Computed values

Compound, Symmetry, Case, Method, Average volume per atom [Å³/atom], measured
Zn3As2O8, "P-1, #2", -, DFT-HSE06, 12.4, Zn3As2O8 (P21/c): volume = 11.87 Å³/atom (diffraction)
AlBN2, "P-4m2, #115", under 5 GPa, r²SCAN-L, 7.9, -